MACE-MPA-0 (machine-learned potential) predicts that CaMn2SbBi [P3m1] has a formation energy of -0.13 eV/atom.
DFT-PBE gives BaCoAgIn$_2$ [I4mm] (remark: doubtful: it includes the strain energy of another functional's geometry) a formation energy of -0.05 eV/atom.
MACE-MPA-0 (machine-learned potential) predicts that LiNiSi$_2$ [Cmcm] (remark: doubtful: it relaxed to a cell whose proportions differ from the given one's by over 8%) has a formation energy of -0.28 eV/atom.
PW91 gives ordered Cd$_{0.25}$Mg$_{0.75}$O [P3m1] a formation energy of -2.37 eV/atom.
DFT (r2SCAN) gives SrZrAl$_8$ [C2/m] a formation energy of -0.15 eV/atom.
DFT-PBE predicts that Sn$_3$C$_3$Si$_2$ [P3m1] has a formation energy of 0.60 eV/atom.
DFT-PBE gives MgInGaSnN4 [Pm] (remark: doubtful: it includes the strain energy of another functional's geometry) a formation energy of -0.19 eV/atom.
PBE+D3(BJ) gives Li4NH [I41/a] a formation energy of -0.48 eV/atom.
DFT (r2SCAN) gives ordered CoGe$_{0.5}$Si$_{0.5}$ [P4/mmm] (remark: doubtful: it includes the strain energy of another functional's geometry) a formation energy of -0.12 eV/atom.
MACE-MPA-0+D3(BJ) (machine-learned potential) gives β-Si$_3$N$_4$ (started as P63) a formation energy of -1.29 eV/atom. Experimentally, it has a formation enthalpy of -828 kJ/mol (powder, 298.15 K, fluorine combustion calorimetry).
DFT-PBE predicts that GeSn$_2$N$_4$ [P2$_1$/m] has a formation energy of 0.26 eV/atom.
SevenNet-l3i5 (machine-learned potential) gives GeSb$_2$Te$_4$ [I$\bar{4}$m2] a formation energy of -0.04 eV/atom. Experiment gives GeSb2Te4 (layered tetradymite-like, R-3m) a formation enthalpy of -79.14 kJ/mol (298 K, silver-saturated, extrapolated from 455-505 K, EMF of galvanic cells).
PET-OMat-S (machine-learned potential) predicts that IrCo$_2$ [Immm] has a formation energy of 0.04 eV/atom.
DFT-PBEsol gives TaW$_2$MoC$_4$ [Amm2] a formation energy of -0.23 eV/atom.
DFT-PBE gives ordered Hf$_{0.5}$Zr$_{0.5}$O$_2$ [Pc] a formation energy of -3.44 eV/atom.
BLYP predicts that ScTaPd$_2$Si$_2$ [R3m] has a formation energy of -0.55 eV/atom.